Simulation summary

revPBE0 run on LuSb2O4Cl (P4/mmm, No. 123) finished: calculated smallest direct gap = 3.057 eV
revPBE0 run on PbCO3 (Pmmn) finished: calculated smallest direct gap = 6.017 eV [observed: PbCO3 (Pnma): band gap = 4.4 eV]
r²SCANh run on alpha-tetrathiafulvalene (C6H4S4) (P21/c), +1% biaxial strain in the (001) plane finished: calculated smallest direct gap = 2.136 eV
HSE06 hybrid DFT run on Li2PbSnS2Se2 (P2, No. 3), -0.75% equibiaxial strain in (001) finished: calculated smallest direct gap = 2.779 eV, energy relative to the unstrained cell = 0.416 meV/atom, mean in-plane stress, positive in tension = -0.322 GPa
vdW-DF run on Ba2Na4Sn2SeS5Te2 (Cm) finished: calculated smallest direct gap = 1.980 eV
HSE06 hybrid DFT run on CsPo (Pbam, No. 55), (001) biaxial strain, ε∥ = +3%, ε⊥ = 0 finished: calculated smallest direct gap = 1.349 eV, energy relative to the unstrained cell = 4.444 meV/atom, mean in-plane stress, positive in tension = 0.506 GPa
HSE06 hybrid DFT run on Rb2InBiBr6 (Fm-3m) finished: calculated smallest direct gap = 1.255 eV, median energy of the optical transitions = 4.280 eV
HSE06+D3 run on N (C2221), at 2 GPa finished: calculated smallest direct gap = 9.391 eV, median energy of the optical transitions = 13.73 eV [observed: N2 (Pa-3): optical gap = 8.5 eV (film, 6 K, VUV absorption)]
GW (G0W0 from HSE06) run on ZrSeHBr (R3m, No. 160) finished: calculated smallest direct gap = 3.172 eV
HSE06 hybrid DFT run on NaSnSb (P63mc) finished: calculated smallest direct gap = 0.621 eV
HSEsol run on CdSbO2F (P2_1/m, No. 11), +2% axial strain along [010] at fixed cross-section finished: calculated smallest direct gap = 3.060 eV
HSE06 hybrid DFT run on ordered LiIn0.5Ga0.5Te2 (I-42m, No. 121) finished: calculated smallest direct gap = 1.579 eV